First-principles data

| compound | space group | case | theory | result | measured |
|---|---|---|---|---|---|
| Cl4 Ga1 Se1 Ta1 | C2, No. 5 | -1% uniaxial strain along [100] | r²SCAN+rVV10 | theoretical smallest direct gap 2.105 eV | - |
| Ag2 Cd1 Ge1 S4 | I-4, No. 82 | +0.75% biaxial strain in the (001) plane | HSE | theoretical smallest direct gap 1.967 eV; strain energy 0.405 meV per atom; mean in-plane stress (negative in compression) 0.367 GPa | unstrained Ag2 Cd1 Ge1 S4 (orthorhombic, Pna2_1, Pna21): band gap 2.32 eV |
| Ga3AlN3P | R3m | +2% biaxial strain in the (0001) plane, other dimensions held | M05 | theoretical smallest direct gap 1.741 eV | - |
| As3 Ga4 In1 P2 | R3m, No. 160 | - | r²SCAN+rVV10 | theoretical smallest direct gap 0.960 eV | - |
| As4 Se7 Sn1 | P-3m1, No. 164 | - | HSE | theoretical smallest direct gap 0.607 eV | - |
| cesium tetrabromopalladate(II) | I4/mmm, No. 139 | on the lattice of Rb2PdBr4 | DSH | theoretical smallest direct gap 4.888 eV | - |
| magnesium indium telluride | I-42m, No. 121 | - | DSH | theoretical smallest direct gap 1.774 eV | - |
| Hf2TiGeC4 | P3m1 | on the lattice of Hf2TiSiC4 | rSCAN | theoretical smallest direct gap 1.357 eV | - |
| InBiS3 | C2/m | - | TASK | theoretical smallest direct gap 2.283 eV | InBiS3 (Pnma): band gap 1.3 eV (film, 500 nm, optical absorption) |
| Be2 S1 Se2 Zn1 | Cmc21, No. 36 | - | PBE0 | theoretical smallest direct gap 5.084 eV | - |
| Hf1 Mg1 N2 | R-3m, No. 166 | at 10 GPa | GLLB-SC | theoretical smallest direct gap 3.702 eV | - |
| Ca1 Sn1 Te2 | R-3m, No. 166 | - | GGA-PBEsol | theoretical smallest direct gap 0.979 eV | - |
| barium aluminum niobate | Fm-3m, No. 225 | on the lattice of Ba2AlBiO6 | GW (G₀W₀@HSE06) | theoretical smallest direct gap 5.055 eV | - |
| GaAl3N4 | C2/m | at 4 GPa | GGA-PBEsol | theoretical smallest direct gap 3.534 eV | Al0.75Ga0.25N (alloy, wurtzite, P63mc): band gap 5.25 eV (film, 300 K, deep-UV photoluminescence) |
| Ag1 Hg2 In1 Se4 | I-42m, No. 121 | -3% biaxial strain in the (001) plane, other dimensions held | HSE | theoretical smallest direct gap 0.495 eV; strain energy 19.05 meV per atom; mean in-plane stress (negative in compression) -3.756 GPa | - |
| beta-silicon nitride | P63/m, No. 176 | -2% uniaxial strain along [0001] | GGA-PBEsol | theoretical smallest direct gap 4.673 eV | unstrained Si3N4 (cubic spinel, Fd-3m): band gap 4.8 eV (powder, soft X-ray absorption and emission spectroscopy) |
| Cd3 Hg1 Se2 Te2 | P3m1, No. 156 | - | HSE | theoretical smallest direct gap 0.654 eV; directionally averaged hole effective mass (harmonic mean) 0.192 m_0 | - |
| vanadium(V) oxide | C2/m, No. 12 | on the lattice of Nb2O5 | HSE | theoretical smallest direct gap 2.092 eV | unstrained V2O5 (Pmmn): smallest direct gap 2.3 eV (powder, diffuse reflectance) |
| Ga2 S1 Se1 Te1 | Cc, No. 9 | - | vdW-DF3-opt1 | theoretical smallest direct gap 1.745 eV | - |
| Cd2 Ge1 P4 Si1 | I-4, No. 82 | on the lattice of Cd2GeSiAs4 | HSE03+SOC | theoretical smallest direct gap 1.192 eV | - |
| S1 Sn5 Te4 | C2/m, No. 12 | - | HSE12 | theoretical smallest direct gap 0.259 eV | - |
| Bi2 Se1 Te2 | Immm, No. 71 | - | HSE | theoretical smallest direct gap 0.618 eV | Bi2 Se1 Te2 (R-3m): band gap 0.3 eV |
| O6 Sc3 Y1 | R-3, No. 148 | - | PBEsol0+SOC | theoretical smallest direct gap 6.659 eV | - |
| S2 Se4 Si1 Sn2 | P3m1, No. 156 | - | rVV10 | theoretical smallest direct gap 0.331 eV | - |